[DFT (r2SCAN)] rhombohedral KAl2NbO6 (R3): density = 4.443 g cm⁻³, mean nearest-neighbor separation = 1.956 Å, a = 5.166 Å, c = 13.68 Å, avg. NN distance at the Al site (6 neighbors) = 1.955 Å
[hybrid DFT (HSE06)] Be4Se3S (Amm2): density = 3.700 g cm⁻³, mean nearest-neighbor separation = 2.164 Å, a = 3.603 Å, lattice constant b = 8.779 Å, c = 8.657 Å, average distance from S to its 4 nearest neighbors = 2.136 Å
[DFT (r2SCAN)] rhombohedral SrMoO4 (R-3m): density = 5.666 g cm⁻³, mean nearest-neighbor separation = 2.050 Å, a = 3.730 Å, c = 18.07 Å, avg. NN distance at the Mo site (2 neighbors) = 1.844 Å [lab value: SrMoO4 (scheelite, I41/a): density 4.662 g/cm³]
[r2SCAN+D3(BJ)] tetragonal Hf3S2 (I4/mmm): density = 10.81 g cm⁻³, mean nearest-neighbor separation = 2.609 Å, a = 3.472 Å, c = 15.27 Å, avg. NN distance at the S site (5 neighbors) = 2.609 Å
[hybrid DFT (HSE06)] LiCuGa2Se2S2 (C2): density = 4.279 g cm⁻³, mean nearest-neighbor separation = 2.347 Å, a = 7.839 Å, lattice constant b = 10.75 Å, c = 5.529 Å, angle β between the conventional lattice vectors a and c = 134.0 °
[DFT (r2SCAN)] tetragonal ZrAgGa2 (P4/mmm): density = 8.024 g cm⁻³, mean nearest-neighbor separation = 2.887 Å, a = 4.212 Å, c = 3.948 Å, avg. NN distance at the Ga site (12 neighbors) = 2.917 Å
[DFT (r2SCAN)] cubic LiZrRhSn (F-43m), (001) plane strained biaxially by -2.25%: density = 8.109 g cm⁻³, mean nearest-neighbor separation = 2.772 Å, shortest bond length from Sn to its first coordination sphere = 2.772 Å, longest Sn bond length in the first coordination shell = 2.772 Å, strain along the (001) plane normal = 2.533 %
[DFT (PBEsol)] tetragonal K2TiH5 (P4/mmm): density = 1.591 g cm⁻³, mean nearest-neighbor separation = 2.094 Å, a = 6.141 Å, c = 3.627 Å, avg. NN distance at the Ti site (6 neighbors) = 1.844 Å
[DFT (r2SCAN)] CaF2-type PtAl2, uniaxially strained by -1.2% along [001]: density = 8.059 g cm⁻³, mean nearest-neighbor separation = 2.554 Å, shortest bond length from Pt to its first coordination sphere = 2.554 Å, longest Pt bond length in the first coordination shell = 2.554 Å, average Poisson strain = 0.463 % [lab value: unstrained PtAl2 (Fm-3m): density 7.963 g/cm³ (X-ray)]
[HSE06+D3] trigonal Sr2SCl2 (P-3m1): density = 3.112 g cm⁻³, mean nearest-neighbor separation = 2.912 Å, a = 4.367 Å, c = 8.986 Å, avg. NN distance at the Sr site (6 neighbors) = 2.963 Å
[DFT (r2SCAN)] cubic PtPb2 (Fm-3m): density = 13.13 g cm⁻³, mean nearest-neighbor separation = 2.925 Å, a = 6.756 Å, avg. NN distance at the Pb site (4 neighbors) = 2.925 Å
[DFT (r2SCAN)] NiN (F-43m): density = 6.143 g cm⁻³, mean nearest-neighbor separation = 1.855 Å, a = 4.284 Å, avg. NN distance at the Ni site (4 neighbors) = 1.855 Å
[DFT (r2SCAN)] trigonal CrTiSi2C4 (P3m1): density = 3.768 g cm⁻³, mean nearest-neighbor separation = 1.908 Å, a = 3.159 Å, c = 10.40 Å, avg. NN distance at the Cr site (4 neighbors) = 1.942 Å
[DFT (r2SCAN)] hexagonal VNiC (P-62m): density = 7.498 g cm⁻³, mean nearest-neighbor separation = 2.098 Å, a = 5.433 Å, c = 3.162 Å, avg. NN distance at the V site (11 neighbors) = 2.376 Å
[DFT (PBEsol)] triclinic ordered BeZn1.5Cd0.5Te3 (P1): density = 5.669 g cm⁻³, mean nearest-neighbor separation = 2.510 Å, a = 7.279 Å, lattice constant b = 7.298 Å, c = 7.335 Å, average distance from Cd to its 4 nearest neighbors = 2.773 Å
[DFT (r2SCAN)] orthorhombic HfScPdAu3 (Imm2): density = 14.24 g cm⁻³, mean nearest-neighbor separation = 2.839 Å, a = 4.965 Å, lattice constant b = 4.965 Å, c = 17.43 Å, average distance from Sc to its 10 nearest neighbors = 2.880 Å
[DFT (r2SCAN)] hexagonal ZrNbAlC (P-6m2): density = 5.862 g cm⁻³, mean nearest-neighbor separation = 2.410 Å, a = 3.195 Å, c = 14.30 Å, shortest Al nearest-neighbor distance = 2.882 Å
[DFT (r2SCAN)] trigonal Al2B4As3Sb3 (P3m1): density = 5.011 g cm⁻³, mean nearest-neighbor separation = 2.234 Å, a = 3.754 Å, avg. NN distance at the Al site (4 neighbors) = 2.418 Å
[DFT (r2SCAN)] rhombohedral CaIrGaMg (R3m): density = 6.092 g cm⁻³, mean nearest-neighbor separation = 2.662 Å, a = 4.453 Å, c = 15.54 Å, avg. NN distance at the Mg site (6 neighbors) = 2.634 Å
[DFT (r2SCAN)] Sr3Ga2SnPb (Imm2): density = 5.500 g cm⁻³, mean nearest-neighbor separation = 2.957 Å, a = 4.501 Å, lattice constant b = 4.948 Å, c = 19.75 Å, avg. NN distance at the Pb site (2 neighbors) = 2.775 Å
[DFT (r2SCAN)] cubic ZrPd2Ga (Fm-3m): density = 9.423 g cm⁻³, mean nearest-neighbor separation = 2.776 Å, a = 6.411 Å, avg. NN distance at the Ga site (8 neighbors) = 2.776 Å [lab value: a = 6.375 Å (polycrystal, powder XRD)]
[DFT (r2SCAN)] TaTiPd4Zn2 (Cmmm): density = 10.99 g cm⁻³, mean nearest-neighbor separation = 2.743 Å, a = 5.579 Å, lattice constant b = 7.626 Å, c = 5.576 Å, average distance from Ti to its 12 nearest neighbors = 2.758 Å
[DFT (PBEsol)] tetragonal Sc3Au2Zn (P4/mmm): density = 8.852 g cm⁻³, mean nearest-neighbor separation = 2.882 Å, a = 3.363 Å, c = 9.853 Å, avg. NN distance at the Au site (8 neighbors) = 2.900 Å
[r2SCAN+rVV10] trigonal HgSiSbH (P3m1): density = 5.570 g cm⁻³, mean nearest-neighbor separation = 2.144 Å, a = 3.966 Å, avg. NN distance at the Sb site (3 neighbors) = 2.581 Å